Calculated properties

DFT (LDA) predicts that LaYCo4Au4As4 (space group Pm) has a total magnetic moment per atom of 0.0 μB/atom. DFT-PBE gives TlInBi2F8 (space group Cm) (+1% uniaxial strain along [100]) an a-axis lattice constant of 8.139 angstrom, a length of lattice vector b of 8.151 angstrom, a lattice constant c of 8.118 angstrom, a density of 5.483 g/cm³, a nearest-neighbor distance averaged over all atoms of 2.305 angstrom and a minimum first-shell distance around F of 2.172 angstrom. DFT-PBEsol gives Ta2NbVC3 (space group #160) a calculated band gap of 0.0 eV. AM05 gives Hg2Cd3S2Se3 (space group R3m) a calculated band gap of 0.0 eV. DFT (LDA) gives RuNi (space group #166) (-0.8% biaxial strain in the (0001) plane) a mean density of states in a window of roughly ±0.2 eV centred on E_F of 1.235 states/eV per atom, an average electron speed at the Fermi level of 3.881 10⁵ m/s and an E_strained − E_unstrained of 3.422 meV/atom. DFT (r2SCAN) predicts that Al4N3F3 (space group C2) has a harmonic average of the effective mass of holes over crystal directions of 2.024 m0. DFT-PBEsol gives Cu2SnGeO6 (space group #146) a maximum site-projected spin moment of 0.638 μ_B. In the lab, unstrained BiSbSe2Te (tetradymite solid solution, R-3m) shows a band gap of 0.3 eV (77 K, scanning tunneling spectroscopy). revPBE+D3 predicts that BiSbSe2Te (space group #160) (-1.5% biaxial strain in the (0001) plane) has a calculated lowest direct bandgap of 0.472 eV. MACE-MPA-0 (machine-learned potential) predicts that Co2PBr (space group P-6m2) has a mean atomic volume of 15 Å³ per atom. HSE06@PBE gives cubic perovskite CsPbBr3 a calculated band gap of 2.1 eV. Experimentally, unstrained CsCl (Pm-3m) has a volume of 35.04 Å³/atom (diffraction). MS2 predicts that CsCl (space group #221) (-1.5% biaxial strain in the (110) plane) has a mean atomic volume of 35 Å³ per atom. DFT (LDA) predicts that TaGe2 (space group #139) (+3% uniaxial strain along [100], other dimensions held) has a mean density of states in a window of roughly ±0.2 eV centred on E_F of 0.276 states/eV per atom, an average electron speed at the Fermi level of 7.857 10⁵ m/s, an E_strained − E_unstrained of 11.47 meV/atom and a uniaxial stress (tension positive) of 7.663 GPa. DFT (r2SCAN) predicts that PbAl2ZrO6 (space group P4/mmm) has a calculated band gap of 2.1 eV. DFT-PBE gives HfSnGe2O8 (space group #119) an average electron effective mass of 0.28 m0. MACE-MPA-0 (machine-learned potential) predicts that Ge2Si5C5 (space group #8) (remark: doubtful: it relaxed to a cell whose proportions differ from the given one's by over 8%) has a wavenumber of the lowest-lying optical phonon at the Brillouin zone centre (negative if imaginary) of 97.94 1/cm. When GaAlO3 (alloy, R-3c) is measured, the band gap is 6.45 eV (film, XPS energy-loss onset). DFT-PBEsol predicts that GaAlO3 (space group #4) (-0.75% uniaxial strain along [100]) has a calculated band gap of 3.3 eV. r²SCAN+rVV10 predicts that Pb2ZnF6 (space group #139) (at 7.5 GPa) has a calculated band gap of 4.4 eV. GFN1-xTB (tight binding) gives Si5Ge3 (space group #215) a K_0 of 79 GPa. optB86b-vdW gives BaSrFeBiO6 (space group #216) (at 8 GPa) (remark: not the ground state; doubtful) a mean density of states in a window of roughly ±0.2 eV centred on E_F of 0.288 states/eV per atom and a near-E_F spin polarization of -81.67 %. MACE-MPA-0 (machine-learned potential) predicts that CoNi3Si4 (space group #146) has a formation energy of -0.5 eV per atom. DFT (r2SCAN) gives Sr4Fe4O11 (space group #65) (-1% uniaxial strain along [001]) a longest Sr–X distance (X = first-shell neighbor) of 2.969 angstrom and a mean lateral strain ε_lat of 0.239 %. DFT (LDA) predicts that NiBNP (space group #187) (+2.4% biaxial strain in the (0001) plane, other dimensions held) (remark: doubtful) has an average electron speed at the Fermi level of 2.784 10⁵ m/s. DFT (LDA) predicts that Ni2GeSi (space group #8) has a mean atomic volume of 12 Å³ per atom. DFT (r2SCAN) predicts that Zn4TeSSe2 (space group P3m1) (+1% biaxial strain in the (0001) plane) has an a-axis lattice constant of 4.077 angstrom, a lattice constant c of 39.51 angstrom, a density of 5.074 g/cm³, a nearest-neighbor distance averaged over all atoms of 2.442 angstrom, a minimum first-shell distance around Te of 2.571 angstrom and a longest Te–X distance (X = first-shell neighbor) of 2.644 angstrom.